DFT results

1. VNbO4 (space group I-4m2), +1% biaxial strain in the (001) plane: PBEsol volume per atom 11.9 Å³/atom
2. GaCo2Mn (space group #225), lattice fixed to that of MnCo2Sb: PBEsol bulk modulus B_0 89 GPa
3. Sc2Ge2Te5 (space group #164): rev-vdW-DF2 volume per atom 28.5 Å³/atom
4. Al3Ga3N4As2 (space group #8): PBE unit-cell edge length a 17.95 Å, b lattice parameter 3.425 Å, unit cell dimension c 5.694 Å, crystallographic density D_x 4.706 g cm⁻³, average nearest-neighbor distance ⟨d_NN⟩ 2.049 Å, β (conventional cell) 90.40 degrees
5. LiC (space group #71), (001)-plane biaxial strain: +4.5%, cell clamped out of plane: PBEsol energy difference ΔE with respect to the unstrained lattice 15.51 meV/atom, average in-plane stress (tensile positive) 4.989 GPa
6. SnSi3O8 (space group #12), (100)-plane biaxial strain: +1%, cell clamped out of plane: PBE effective mass of electrons 0.33 m_0
7. rock salt titanium mononitride (space group #225): PW91 electronic density of states near the Fermi level (within about 0.2 eV) 0.426 states/eV per atom, average Fermi velocity 7.025 10⁵ m/s
8. Ag2PbO2 (space group #141): HSE06@PBE calculated bandgap 1.89 eV
9. hafnium titanate (HfTiO4) (space group #115): PBE E_form -3.13 eV per atom; vs measured: HfTiO4 (orthorhombic alpha-PbO2 type, disordered, Pbcn): formation enthalpy -2034 kJ/mol (powder, 298 K, oxide-melt solution calorimetry with tabulated oxide enthalpies)
10. Co6TiGe6 (space group #191), biaxially strained by +1% in the (11-20) plane: PBEsol volume per atom 12.7 Å³/atom
11. Ni3Pt2PdSi6 (space group #99): PBEsol crystallographic density D_x 9.022 g cm⁻³, average nearest-neighbor distance ⟨d_NN⟩ 2.347 Å, unit-cell edge length a 3.274 Å, unit cell dimension c 14.44 Å, mean bond length between the Pd site and its 6 nearest neighbours 2.506 Å
12. SrNi2Bi2O8 (space group R-3): PBE+U unit-cell edge length a 5.309 Å, unit cell dimension c 23.07 Å
13. GaInN2 (space group #156): GW (G₀W₀@PBE) calculated lowest direct bandgap 0.874 eV; vs measured: In0.5Ga0.5N (alloy, wurtzite, P63mc): band gap 1.75 eV (film, 295 K, optical absorption)
14. rock-salt TiC (space group Fm-3m), -0.75% biaxial strain in the (001) plane: MEAM (force field) (remark: without LO-TO splitting) highest phonon wavenumber at q = 0 (without LO–TO splitting) 700 cm^-1
15. Sn2Ag3Co3 (space group #25), biaxially strained by +1% in the (100) plane: PBE (remark: doubtful: the k-mesh, or the interpolation on it, may be too coarse) largest local magnetic moment (spin contribution) 1.597 μ_B
16. Ti2HfSr3O9 (space group #65): r2SCAN E_form -3.56 eV per atom
17. GaInO3 (space group #155): r2SCAN (remark: doubtful: it includes the strain energy of another functional's geometry) E_form -1.93 eV per atom
18. HfZrPb2O6 (space group #225): PBE (remark: doubtful: it includes the strain energy of another functional's geometry) E_form -2.49 eV per atom
19. beta-tin(IV) nitride, uniaxially strained by -1.5% along [0001]: PBE0@PBE calculated lowest direct bandgap 1.977 eV; vs measured: unstrained Sn3N4 (Fd-3m): band gap 1.6 eV (powder, soft X-ray absorption and emission spectroscopy)
20. Mg2CdHg3O6 (space group R3), +2% biaxial strain in the (0001) plane: CHGNet 0.3.0 (machine-learned potential) volume per atom 16.3 Å³/atom
21. orthorhombic beryllium silicon nitride (space group #33): r2SCAN effective mass of electrons 0.48 m_0
22. AgBiS2 (space group R-3m), +3.6% uniaxial strain along [11-20], other dimensions held: PBE calculated lowest direct bandgap 1.142 eV
23. ScNbO4 (space group P-4m2), at 4 GPa: PBEsol volume per atom 10.2 Å³/atom
24. SnTaS3Se (space group #156): PBEsol electronic density of states near the Fermi level (within about 0.2 eV) 0.353 states/eV per atom
25. hafnium monosilicide (HfSi) (space group #65): PET-MAD-S 1.6 (machine-learned potential) (remark: doubtful: it relaxed to a cell whose proportions differ from the given one's by over 8%) volume per atom 17.5 Å³/atom; vs measured: HfSi (Pnma): volume 16.97 Å³/atom (diffraction)
26. Hf4CP4 (space group #139), biaxially strained by -3.6% in the (001) plane: PET-OMat-S (machine-learned potential) energy difference ΔE with respect to the unstrained lattice 33.75 meV/atom, average in-plane stress (tensile positive) -6.712 GPa
27. Sn2Zn3Pt3 (space group #25): PBE volume per atom 17.9 Å³/atom
28. B1 barium selenide, (001)-plane biaxial strain: +1.5%, cell clamped out of plane: PBEsol min. optical phonon freq. at Γ (imag. as negative) 95.31 cm^-1, mean high-frequency relative permittivity 5.480; vs measured: unstrained BaSe (rock-salt, Fm-3m): electronic permittivity 4.9
29. Tl3SbS3 (space group #160), uniaxially strained by +2.25% along [11-20]: HSE06@PBE calculated bandgap 1.74 eV; vs measured: unstrained Tl3SbS3 (R3m): band gap 1.8 eV
30. alpha-germanium monotelluride (space group #160), biaxially strained by +1.6% in the (11-20) plane: HSE03 calculated lowest direct bandgap 0.805 eV
31. PtZrS4 (space group #10), biaxially strained by -3% in the (100) plane: LDA volume per atom 18.1 Å³/atom
32. WGeSi (space group #8): PBE electronic density of states near the Fermi level (within about 0.2 eV) 0.180 states/eV per atom